First-principles data

RbLiPdF$_6$ (P312) by PET-MAD-S 1.6 (machine-learned potential) -> volume 16.2 Å³/atom
Pb3SeTe2 (C2/c) by DFT (LDA) -> volume 31.4 Å³/atom
CdN$_6$ (C2) by DFT-PBEsol -> volume 14.5 Å³/atom
Y$_3$NiAl$_3$Ge$_2$ (P$\bar{6}$2m) by r²SCAN+rVV10 -> volume 19.1 Å³/atom [lab value: volume 19.31 Å³/atom (diffraction)]